Computed values

Zn2SSe (space group R3m) was studied in PBEsol+D3(BJ), where its V/N equals 21 Å³ per atom.
Within PBE+D3(BJ), BiGaSe2Te (space group R3m) is found to have a V/N of 27 Å³ per atom.
Ti2W3 (space group Fmmm) ((010) in-plane biaxial strain of -2.25%) was studied in EAM (force field), where its V/N equals 16 Å³ per atom.
Li7Sn2 (space group Cmmm) was studied in DFT-PBE, where its V/N equals 18 Å³ per atom. Measurements on it find a volume of 17.84 Å³/atom (diffraction).
WMo (space group Pmm2) (+1.2% axial strain in the [010] direction) was studied in DFT-PBEsol, where its V/N equals 16 Å³ per atom.
HfTiSn2O8 (space group P3m1) (+1% axial strain in the [0001] direction) was studied in DFT-PBEsol, where its V/N equals 28 Å³ per atom.
Within GFN1-xTB (tight binding), rhombohedral Bi2Se3 is found to have a V/N of 26 Å³ per atom. As measured, it has a volume of 28.38 Å³/atom (diffraction).
γ-TiCu (-1% axial strain in the [001] direction) was studied in PET-OMAD-S (machine-learned potential), where its V/N equals 14 Å³ per atom. Experimentally, unstrained TiCu (P4/nmm) has a volume of 14.22 Å³/atom (diffraction).
Within DFT-r2SCAN, GeScSbSe2Te2 (space group I-4m2) (+1.2% axial strain in the [001] direction) is found to have a V/N of 28 Å³ per atom.
FeCoC2O6 (space group R-3) was studied in PET-OMat-S (machine-learned potential), where its V/N equals 10 Å³ per atom.
Within DFT-PBEsol, Ge2N2O (space group Cmc2_1) is found to have a V/N of 14 Å³ per atom. Experiment gives it a volume of 13.68 Å³/atom (diffraction).
Within DFT-PBE, LiAuO (space group I4/mmm) is found to have a V/N of 14 Å³ per atom.
Cd2SSe (space group P3m1) was studied in DFT-r2SCAN, where its V/N equals 27 Å³ per atom.
V6SnGe (space group Pm-3) ((001) in-plane biaxial strain of -3%) was studied in DFT-PBE, where its V/N equals 14 Å³ per atom.
cattierite (CoS2) was studied in DFT-PBEsol, where its V/N equals 13 Å³ per atom. When it is measured, the volume is 14.16 Å³/atom (295 K, diffraction).
Within DFT-PBEsol, MnNi4Co5 (space group P3m1) (-1.5% axial strain in the [1-100] direction) is found to have a V/N of 10 Å³ per atom.